Calculated properties

Compound	Space group	Case	Method	Remark	Mean atomic volume [A^3/atom]	expt.
CaCu2O2	I41/amd	-	HSE06	-	13.4	-
CoAl6Ge2	P-6	-	MACE-MPA-0 (machine-learned potential)	-	16.5	-
cinnabar (HgS)	P3221	-	LDA	-	20.2	volume = 23.55 Å³/atom (diffraction)
Ga4AlN2As3	R3m	-	PBEsol	-	17.6	-
BaSbSe2F	P21/c	-	rVV10	-	28.2	BaSbSe2F (P-1): volume = 26.88 Å³/atom (293 K, diffraction)
Zr3InN2	P63/mmc	at 16 GPa	PET-OMAD-S (machine-learned potential)	-	14.0	-
VSb3S8	R-3m	-	r²SCAN+D3(BJ)	-	22.3	-
V3Ge	Cmcm	-	r2SCAN	-	13.3	V3Ge (Pm-3n): volume = 13.61 Å³/atom (diffraction)
LaSeO	Cmce	-	PBEsol	-	20.3	-
ordered In0.5Ga0.5P0.5Sb0.5	P2221	-	SG4	-	26.7	-
MnCoGe	P63/mmc	-	r2SCAN	doubtful	12.7	-
CaPS3	R-3	[1-100] axis strained uniaxially by +4.5%	PET-OMat-S+D3(BJ) (machine-learned potential)	-	23.1	-